DFT results

PET-OMAD-S (machine-learned potential) run on Sc4InAlN6 (Cm) finished: average volume per atom = 10.9 Å3/atom
PBE+D3(BJ) run on In2Ga2Se3Te (P3m1), +0.5% biaxial strain in the (0001) plane finished: average volume per atom = 28.5 Å3/atom
DFT-PBE run on Au-Ag compound Au5Ag2 (R-3m), -0.75% (0001) biaxial strain finished: average volume per atom = 17.8 Å3/atom
DFT-PBE run on Li-Au-Ga compound Li2AuGa (F-43m) finished: average volume per atom = 15.2 Å3/atom; vs expt.: volume 14.81 Å³/atom (diffraction)